DFT results

PtInAl [F-43m] (+1.2% biaxial strain in the (001) plane) was studied in LDA, where its theoretical electronic band gap equals 0.00 eV. Within LDA, MoSeTe [P6_3mc] (-0.8% biaxial strain in the (0001) plane) is found to have a theoretical direct gap Eg,dir of 1.255 eV. Within GLLB-SC, 3R-molybdenum disulfide [R3m] (-3% biaxial strain in the (0001) plane) is found to have a theoretical direct gap Eg,dir of 2.512 eV. B2 iron monoaluminide (at 7.5 GPa) was studied in r²SCAN, where its net magnetization equals 0.37 Bohr magnetons per atom. NaSbF4 [R-3m] was studied in WC (remark: doubtful), where its CBM effective mass equals 1.38 m_0. A 2D slab of gallium selenide was studied in r²SCAN, where its E_vac − E_CBM equals 3.58 eV. PdCuAuBi [F-43m] (at 5 GPa) was studied in PET-OMAD-S (machine-learned potential), where its cell volume per atom equals 16.7 A^3/atom. Within GGA-PBEsol, Co3Cu3Sn2 [Pmm2] (-1.2% uniaxial strain along [100]) is found to have an electronic density of states near the Fermi level (within about 0.2 eV) of 0.875 states/eV per atom, a spin polarization near the Fermi level of -40.77 %, a maximum local spin moment of 0.974 Bohr magnetons, an energy relative to the unstrained structure of 1.053 meV/atom and a σ_uniaxial (tensile > 0) of -2.266 GPa. CuVSSe [Pmm2] was studied in LAK, where its electronic density of states near the Fermi level (within about 0.2 eV) equals 0.174 states/eV per atom, its average electron speed at the Fermi level equals 2.987 10⁵ m/s, its spin polarization near the Fermi level equals 100 % and its maximum local spin moment equals 1.995 Bohr magnetons. ordered Ge0.5Si0.5O2 [Imm2] (at 5 GPa) was studied in GGA-PBE (remark: doubtful), where its harmonic mean of the directional hole effective masses equals 1.962 m_0. Ga2AlNAs2 [P3m1] was studied in GGA-PBEsol, where its enthalpy of formation equals -0.26 eV per atom. When SrHfO3 (Pnma) is measured, the band gap is 6.1 eV (film, spectroscopic ellipsometry). Within HSE, strontium hafnate [Imma] is found to have a theoretical direct gap Eg,dir of 5.633 eV. Within AM05, AuAgCd2Pb2 [F222] is found to have a cell volume per atom of 23.2 A^3/atom. As measured, PbTe (Fm-3m) has a Poisson's ratio of 0.26, a longitudinal speed of sound of 2807 m/s, a transverse speed of sound of 1610 m/s (rock-salt, ultrasonic) and a Debye temperature of 125 K (cubic, single crystal). rock salt lead telluride was studied in GGA-PBEsol, where its νH equals 0.246, its polycrystalline longitudinal sound velocity equals 3.134 km s⁻¹, its isotropic aggregate VS equals 1.818 km s⁻¹ and its θD from the mean sound velocity equals 186.7 K. NiPbS2 [P-3m1] was studied in GGA-PBE, where its electronic density of states near the Fermi level (within about 0.2 eV) equals 0.563 states/eV per atom and its average electron speed at the Fermi level equals 4.453 10⁵ m/s. niobium diselenide [P6_3/mmc] (at 2 GPa) was studied in LDA, where its electronic density of states near the Fermi level (within about 0.2 eV) equals 0.818 states/eV per atom. As measured, unstrained SiC (4H, P63mc) has a band gap of 3.3 eV (approximate). Within HSE06@PBE, 4H-silicon carbide (-0.5% uniaxial strain along [0001]) is found to have a theoretical electronic band gap of 3.20 eV. ordered GeS0.5Se0.5 [Pmn2_1] was studied in rev-vdW-DF2 (remark: without LO-TO splitting), where its ω_max(Γ) equals 291 cm-1. Hf3Zr3N4O6 [Cm] was studied in r²SCAN, where its shortest Hf nearest-neighbour distance equals 2.056 Å and its d_max from Hf to its first coordination shell equals 2.307 Å. Within r²SCAN, Si3C [P2_1/m] (on the lattice of Ge3C) is found to have an electronic density of states near the Fermi level (within about 0.2 eV) of 0.146 states/eV per atom. Within GGA-PBEsol, Ti2TaAg3 [P4/mmm] is found to have an enthalpy of formation of 0.14 eV per atom. Within PBE+U, KCoAsO4 [R-3] is found to have a maximum local spin moment of 2.730 Bohr magnetons. Within GFN1-xTB (tight binding), ordered Si1.5Ge0.5C [Cm] (+1.5% biaxial strain in the (001) plane) is found to have a cell volume per atom of 14.8 A^3/atom. Measurements on MnO2 (P42/mnm) find an ordered moment of 2.34 μB (for Mn). Within GGA-PBEsol, β-MnO2 [P42/mnm] is found to have an electronic density of states near the Fermi level (within about 0.2 eV) of 0.230 states/eV per atom and a maximum local spin moment of 2.425 Bohr magnetons.